DFT results

HfZrMoO6 (Cm) by r2SCAN+rVV10 -> largest spin moment on one atom 1.783 μB
MnSe₈Ti₄ (R3̄m) by r2SCAN -> largest spin moment on one atom 4.428 μB
defect chalcopyrite Ga₂MnSe₄ by PBEsol -> largest spin moment on one atom 4.185 μB; vs measured: ordered moment = 4.8 μB (for Mn, neutron powder diffraction at 4.2 and 3 K)
InIrMg₂O₆ (R3) by vdW-DF-cx (remark: not the ground state) -> largest spin moment on one atom 1.110 μB